crystal, space group, system, method, remark, result, experiment
cubic ScCo2Al, Fm-3m, -, r2SCAN, -, shear modulus 113 GPa; Young's modulus 276 GPa, -
W2Os5B4, R-3m, -, PBE, -, energy of formation -0.14 eV per atom, -
Ruddlesden-Popper Sr2FeO4, -, -, r2SCAN+U+rVV10, the magnetic order is undecided, lead of parallel spins over the best other order 3 meV per magnetic atom, -
V2WRuP4, P21, -, r2SCAN, -, volume 13.7 Å³ per atom, -
rhombohedral La2Co3Te, R-3m, -, r2SCAN, -, calculated band gap 0.00 eV, -
monoclinic NaAsS2, C2/c, -, PBE, -, energy of formation -0.61 eV per atom, -
orthorhombic Pt3Au2Ga6Al4, Immm, -, r2SCAN, -, net moment 0.00 μB per atom, -
Zn2Si2BN5, P21, compare: mixture, LDA against the same mixture, -, energy in LDA above the mixture of its competing phases 109 meV per atom, -
tetragonal lead chlorofluoride, P42/mmc, -, HSE06, -, calculated band gap 4.08 eV, "PbClF (P4/nmm): band gap 5.2 eV (single crystal, reflection spectroscopy)"
hexagonal Tl3TaS4, P63, -, HSE06, -, calculated least direct gap 3.72 eV, Tl3TaS4 (I-43m): band gap 2.7 eV (optical absorption edge)
orthorhombic strontium stannate, Pnma, "gap: G0W0, wavelength: 589, thickness: 500", "r2SCAN+rVV10 with independent particles and G0W0's gap, at 589 nm", -, "refractive index at 589 nm, if that lies below the direct gap 1.92; birefringence at 589 nm, if that lies below the direct gap 0.011", -
hexagonal MgBeC, P63/mmc, -, r2SCAN+rVV10, -, volume 9.5 Å³ per atom, -
orthorhombic Gd2NiCuGe2, Pmc21, -, r2SCAN, -, shear modulus 61 GPa; Young's modulus 151 GPa, -
monoclinic Sr2ZrNbO6, P21/c, -, r2SCAN, -, reflectance at 58.4 nm by TDDFT 3.1 %; reflectance at 30.4 nm by TDDFT 2.72 %; depth of absorption at 58.4 nm by TDDFT 12.9 nm; depth of absorption at 30.4 nm by TDDFT 10.7 nm, -
rhombohedral AgNiCl3, R-3, -, r2SCAN, -, largest atomic moment 1.59 μB; magnetisation 0.00 T; lead of parallel spins over the best other order -2 meV per magnetic atom, -
NbCoAl, Cmcm, -, r2SCAN, -, density 6.99 g/cm³; energy above competing phases 77 meV/atom; cohesive energy 5.29 eV/atom; states at Fermi level 0.71 per eV per atom, -
Li2MgTiO4, P21/c, -, r2SCAN, -, energy of formation -2.84 eV per atom, -
orthorhombic vanadium monosulfide, Pnma, -, PBE, -, energy of formation -0.91 eV per atom, "VS (phase not stated): formation enthalpy -45 kcal/mol, or -0.976 eV/atom (298 K)"
A15 V3Sb, -, -, LDA, -, net moment 0.00 μB per atom, -
cubic Sr2CrOsO6, Fm-3m, -, PBE, -, net moment 0.00 μB per atom, "Sr2CrOsO6 (R-3): saturation moment per atom 0.022 μB (polycrystal, 4.5 K, vibrating-sample magnetometry up to 35 T)"
orthorhombic GdFe3NiB4, Pmn21, -, r2SCAN, -, volume 10.1 Å³ per atom, -
monoclinic SrCo3O6, C2, -, r2SCAN+U, -, volume 11.9 Å³ per atom, -
monoclinic LiAgIn2Po4, Pc, -, r2SCAN+rVV10, -, net moment 0.00 μB per atom, -
AgSn, P63/mmc, -, r2SCAN, -, volume 23.1 Å³ per atom, -